Simulation summary

With LAK, we obtain for CaMg₂PBi in P3m1 (+1.2% biaxial strain in the (11-20) plane) a theoretical band gap E_g of 0.84 eV.
With WC, we obtain for TiHfSnPbO₆ in F-43m a theoretical band gap E_g of 2.02 eV.
With PBEsol, we obtain for Zn₄Cd₃MgO₈ in Pm (+2.25% uniaxial strain along [001], other dimensions held) an average nearest-neighbor distance ⟨d_NN⟩ of 2.030 angstrom, a shortest center-to-vertex distance in the O coordination polyhedron of 1.957 angstrom and a maximum first-shell bond length around oxygen of 2.239 angstrom.
Calculations on In₄Ag₃ in I4/mmm with r2SCAN+D3(BJ)-ATM yield a density of states within about 0.2 eV of the Fermi energy of 0.329 states/eV per atom.
Calculations on AlRu₃W₃Si₂ in P-62m with AM05 yield a density of states at the Fermi energy of 0.693 states/eV per atom.
With r2SCAN, we obtain for ZnSn₂CuO₄ in P4mm a density of states within about 0.2 eV of the Fermi energy of 0.255 states/eV per atom.
Calculations on Pb₈C₅Ge₃ in Pm (at 10 GPa) with PBEsol yield an average volume per atom of 18.4 Å³/atom.
With r2SCAN, we obtain for akimotoite (MgSiO₃) a theoretical direct band gap of 7.212 eV. Measurements on MgSiO3 (enstatite, Pbca) find a band gap of 8.8 eV (300 K, normal-incidence specular reflectance).
Calculations on ordered Ge₀.₅Si₀.₅O₂ in P6₃ with HSEsol yield a theoretical band gap E_g of 6.08 eV.
With optB88-vdW, we obtain for Bi₂Sb₂S₃Se₃ in R3m (at 4 GPa) a theoretical direct band gap of 0.187 eV.
With PBE, we obtain for Ba2MgCl4I2 in I4/mmm a theoretical band gap E_g of 3.71 eV.
Calculations on Ni₅Fe₂Mn₃ in P4/mmm (+1.5% biaxial strain in the (001) plane, other dimensions held) with PET-OMat-S (machine-learned potential) yield a strain energy of 5.608 meV per atom and an average of the two in-plane principal stresses (tension taken as positive) of 4.883 GPa.
Calculations on Fe₂GeS₂Se in Pc with AM05 yield a m_e* of 1.08 m_0.
Calculations on rock-salt VN in Fm-3m with r2SCAN yield a density of states within about 0.2 eV of the Fermi energy of 0.838 states/eV per atom and an average v_F of 4.415 10⁵ m/s.
Calculations on Cr₂Br₅ in C2/c with LDA yield a magnetic moment of 1.00 μ_B/atom.
With PBEsol, we obtain for cubic perovskite TiBaO₃ (+1.5% biaxial strain in the (110) plane) a strain energy of 6.229 meV per atom and an average of the two in-plane principal stresses (tension taken as positive) of 5.368 GPa.
With LDA, we obtain for CPb2 in Imma (remark: doubtful) a density of states within about 0.2 eV of the Fermi energy of 0.413 states/eV per atom.
Calculations on Cs2HgCl4 in P21 with PBEsol+D3(BJ) (remark: doubtful: it relaxed to a cell whose proportions differ from the given one's by over 8%) yield an average volume per atom of 31.4 Å³/atom. In the lab, Cs2HgCl4 (Pnma) shows a volume of 35.38 Å³/atom (diffraction).
With Tersoff (force field), we obtain for Ge9Si7 in Pm (+1.2% biaxial strain in the (100) plane) an average volume per atom of 21.8 Å³/atom.
With MACE-MPA-0+D3(BJ) (machine-learned potential), we obtain for CoSbS in P2₁3 (-2.4% biaxial strain in the (001) plane, other dimensions held) a strain energy of 22.41 meV per atom and an average of the two in-plane principal stresses (tension taken as positive) of -9.827 GPa.
With LDA, we obtain for novgorodovaite (CaCH₂O₃Cl) (-2% biaxial strain in the (001) plane) a theoretical direct band gap of 3.369 eV.
Calculations on WNbO₅ in Amm2 with WC yield a heat of formation of -2.44 eV/atom.
With LDA, we obtain for AuSbBr₄ in P2/m (at 1 GPa) a theoretical direct band gap of 0.626 eV.
Calculations on PdPt3GeSi3 in Pm with LAK yield a density of states within about 0.2 eV of the Fermi energy of 0.239 states/eV per atom.